formula  space group  theory  E_f [eV atom⁻¹]  experimental value
La2TbAl6  #191  BEEF-vdW  -0.48  -
Pt4PbAs4P2  #9  r²SCAN  -0.58  -
Eu3O4Cl  #119  r²SCAN  -2.98  -
lanthanum bismuthide  #225  GGA-PBEsol  -1.06  formation enthalpy = -53 kcal/mol (NaCl type)
Rh3Ga2Ge5  #217  r²SCAN  -0.34  -
Y3Zr7Si6  #189  r²SCAN  -0.80  -
LaPt2B  P6222  r2SCAN+rVV10  -0.99  -
KLiS  #129  r2SCAN+rVV10  -1.44  -
Zr2GaGeN  #156  r²SCAN  -0.94  -
β-gallium oxyhydroxide  -  r²SCAN  -1.71  GaO(OH) (Pnma): formation enthalpy = -705.1 kJ/mol (powder, from solubility measurements and heat-capacity entropy)
La2InGe2  P4/mbm  r2SCAN+rVV10  -0.88  -
PtCu3  #221  r2SCAN+rVV10  -0.15  formation enthalpy = -43.19 kJ/mol (powder, direct synthesis calorimetry)
Ge2OS  #4  r2SCAN+D4  -0.68  -
Ca2MgS3  #10  r²SCAN  -2.12  -
RbIn(OH)4  I-4  r²SCAN  -1.31  -
SrEuF4  #123  r²SCAN  -4.16  -